Simulation summary

| crystal | symmetry | functional | result | measured |
|---|---|---|---|---|
| cristobalite-type BPO4 | I-4 | DFT-HSE06 | formation energy from the elements -2.4 eV per atom | - |
| monoclinic V2O5 | C2, monoclinic | DFT-r2SCAN | mean atomic volume 19 Å^3/atom | V2O5 (Pmmn): volume = 12.80 Å³/atom (292 K, diffraction) |
| PbSnTe2 | R-3m | DFT-HSE06 | calculated band gap 0.7 eV | - |
| cubic WCaBa2O6 | Fm-3m, cubic | DFT-PBE | calculated density 6.51 g/cm3; decomposition energy (negative if stable) -54 meV atom⁻¹; cohesive energy 6.09 eV per atom | - |
| cubic Th2BiCsO6 | Fm-3m, cubic | r²SCANh | formation energy from the elements -2.5 eV per atom | - |
| orthorhombic OsMgSi(101) | Pnma, orthorhombic | DFT-r2SCAN | surface energy per unit area 1.5 J/m2 | - |
| hexagonal RhLi | P-6m2, hexagonal | DFT-PBE | formation energy from the elements -0.2 eV per atom | - |
| LuPd2Al3 | P6/mmm | DFT-r2SCAN | calculated density 7.55 g/cm3; decomposition energy (negative if stable) -4 meV atom⁻¹; cohesive energy 4.75 eV per atom; DOS(EF) 0.32 per eV per atom | - |
| tetragonal MnNbH | P4/nmm, tetragonal | DFT-r2SCAN | magnetization M 0.0 Bohr magnetons per atom | - |
| monoclinic FeO3H3 | Pc, monoclinic | r²SCAN+U+rVV10 | calculated Eg^dir 2.23 eV | - |
| rhombohedral Fe4Mn3La8O24 | R-3, rhombohedral | r²SCAN+U | maximum local moment m_max 3.95 μ_B; μ_0M_s 0.71 T; FM stabilisation energy against the most favourable competing order 25.1 meV per magnetic atom | - |
| hexagonal Pb3La5Br | P63/mcm, hexagonal | DFT-PBE | maximum local moment m_max 0.23 μ_B; μ_0M_s 0.06 T; magnitude of the spin polarisation P at the Fermi energy 22 %; FM stabilisation energy against the most favourable competing order 5 meV per magnetic atom | - |
| orthorhombic InNiCl3 | Pnma, orthorhombic | r²SCAN+U+rVV10 | maximum local moment m_max 1.67 μ_B; μ_0M_s 0.00 T; FM stabilisation energy against the most favourable competing order -1 meV per magnetic atom | - |
| orthorhombic CoMoB | Pnma, orthorhombic | r²SCAN+rVV10 | mean atomic volume 10 Å^3/atom | volume = 10.39 Å³/atom (diffraction) |
| orthorhombic LaBS3 | Pna21, orthorhombic | DFT-HSE06 | calculated Eg^dir 3.49 eV | band gap = 2.9 eV (powder, diffuse reflectance) |
| rhombohedral BaMgC2O6 | R-3, rhombohedral | DFT-r2SCAN | calculated density 3.84 g/cm3; cohesive energy 5.93 eV per atom | BaMgC2O6 (norsethite, R32): density = 3.837 g/cm³ |
| vacancy-ordered double perovskite Cs2TeBr6 | Fm-3m, cubic | DFT-HSE06 | calculated Eg^dir 2.89 eV | - |
| VMo2C3 | P63/mmc | DFT-PBE | calculated band gap 0.0 eV | - |
| Ru3Ir | P63/mmc | DFT-r2SCAN | magnetization M 0.0 Bohr magnetons per atom | - |
| monoclinic Bi2Cd2Mg | C2/c, monoclinic | DFT-PBEsol | formation energy from the elements 0.0 eV per atom | - |
| orthorhombic LaK2Br5 | Pnma, orthorhombic | DFT-HSE06 | calculated band gap 5.3 eV | - |
| monoclinic Te18Cl2 | C2, monoclinic | r²SCAN+D4 | formation energy from the elements -0.1 eV per atom | - |
| Pa2VO6 | C2/c | r²SCAN+rVV10 | magnetization M 0.3 Bohr magnetons per atom | - |
| tetragonal OsMn3 | I4mm, tetragonal | DFT-r2SCAN | maximum local moment m_max 3.77 μ_B; μ_0M_s 0.00 T; magnitude of the spin polarisation P at the Fermi energy 0.0 % | - |